Simulation summary

Within GGA-PBE, Bi2 Ga2 In1 P1 (I-4m2, no. 119) is found to have a bulk modulus of 41 GPa.

Within GGA-PBE, Co1 Ga2 (P4/mmm, no. 123) is found to have a bulk modulus of 116 GPa.

L12 TiCo3 was studied in PET-OMat-S (machine-learned potential), where its bulk modulus equals 177 GPa.

SiSn (P3m1) was studied in GGA-PBEsol, where its bulk modulus equals 61 GPa.

Co1 Cu7 (Pmmm, no. 47) was studied in PET-OMat-S (machine-learned potential), where its bulk modulus equals 149 GPa.

zinc blende BeS (F-43m, no. 216) was studied in GGA-PBEsol, where its bulk modulus equals 97 GPa. In experiments on it, the bulk modulus is 105 GPa.

Within GGA-PBEsol, wurtzite InP (P63mc, no. 186) is found to have a bulk modulus of 67 GPa. Measurements on InP (F-43m) find a bulk modulus of 72.9 GPa.

Within GFN1-xTB (tight binding), ordered Sn0.2Si0.3Ge0.5 (C2, no. 5) is found to have a bulk modulus of 75 GPa.

Within GGA-PBEsol, As2 In6 P1 Sb3 (P3m1, no. 156) is found to have a bulk modulus of 49 GPa.

Within rev-vdW-DF2, fluorite-type LuH2 is found to have a bulk modulus of 99 GPa.

Within PET-OMAD-S (machine-learned potential), In1 La6 Mg1 (P4/mmm, no. 123) is found to have a bulk modulus of 34 GPa.

Co1 Hf1 Ni1 Si2 (Cccm, no. 66) was studied in MACE-MPA-0 (machine-learned potential), where its bulk modulus equals 172 GPa.

Within PET-MAD-S 1.6 (machine-learned potential), Cd1 Pb1 Se2 (Pmn21, no. 31) is found to have a bulk modulus of 19 GPa.

Cl1 Co2 N1 (P-4m2, no. 115) was studied in GGA-PBEsol, where its bulk modulus equals 131 GPa.

ordered RuSn0.25Si0.75 (R3, no. 146) was studied in GGA-PBEsol, where its bulk modulus equals 208 GPa.

Within PET-OMat-S+D3(BJ) (machine-learned potential), C2 Si1 Zr1 (P3m1, no. 156) (P3m1 order with 38% unlike pairs) is found to have a bulk modulus of 160 GPa.

Ir6PbGe (P-6m2) was studied in SevenNet-l3i5 (machine-learned potential), where its bulk modulus equals 179 GPa.

GaNO4 (I-4) (on the lattice of AlNO4) was studied in SevenNet-l3i5+D3(BJ) (machine-learned potential), where its bulk modulus equals 51 GPa.

Within MACE-MPA-0 (machine-learned potential), ZrTi3CrN5 (I4mm) is found to have a bulk modulus of 243 GPa.

Within PBE+D3(BJ), rock salt LiBr is found to have a bulk modulus of 32 GPa. When LiBr (Fm-3m) is measured, the bulk modulus is 23.52 GPa (NaCl structure, ultrasonic).

Within GGA-PBEsol, ScTaC2 (Fd-3m) is found to have a bulk modulus of 248 GPa.

Co7 Mo3 Nb2 Ti1 (R3m, no. 160) was studied in MACE-MPA-0 (machine-learned potential), where its bulk modulus equals 188 GPa.

Heusler YCu2In (Fm-3m, no. 225) was studied in r²SCAN, where its bulk modulus equals 94 GPa.

Within SevenNet-0 (machine-learned potential), Al1 Cd1 In1 O4 (R3m, no. 160) is found to have a bulk modulus of 146 GPa.